At the LDA level, a 2D slab of In6TeSe2S3 (Cm) (2L) (remark: doubtful: it includes the strain energy of another functional's geometry) shows a cleavage energy of 0.26 J/m2.
According to GGA-PBE, the (11-20) facet of wurtzite BP (4.8 Å thick layer) has a surface energy of 1.71 J/m2.
Measurements on bulk LiGaTe2 (chalcopyrite, I-42d) find a band gap of 2.31 eV. At the GGA-PBE level, the (11-20) facet of LiGaTe2 (R3m) (11.0 Å thick layer) shows a theoretical band gap of 0.68 eV.
At the vdW-DF2 level, a 2D slab of VSnS2Se2 (C2/m) (2L) shows a density of states within about 0.2 eV of the Fermi level of 0.506 states/eV per atom, a spin polarisation near the Fermi level of 56.82 % and a largest spin moment on one atom of 1.084 μB.
When WTe2 (Pmn21) is measured, the work function is 4.9 eV ((001) face, laser ARPES). At the LDA level, a 2D slab of WTe2 (Pmn21) (1L nanosheet) shows a work function of 4.57 eV.
At the PBE+rVV10L level, the (110) facet of FeAl (Pm-3m) (6.1 Å thick layer) shows a net moment of 0.85 μB/atom.
Experimentally, SiO2 (amorphous) has a mean surface energy of 0.26 J/m² (296 K, total surface energy, anhydrous, heat of solution). According to r²SCAN, the (010) facet of SiO2 (Pna21) (10.6 Å thick layer) (remark: doubtful: it includes the strain energy of another functional's geometry) has a surface energy of 2.14 J/m2.
According to LDA, neutral antisite titanium on the niobium sublattice in TiNbRu4Al2 (R-3m) (32-atom simulation cell, with respect to the elemental phases) (remark: doubtful: it includes the strain energy of another functional's geometry) has a defect formation energy of -0.32 eV.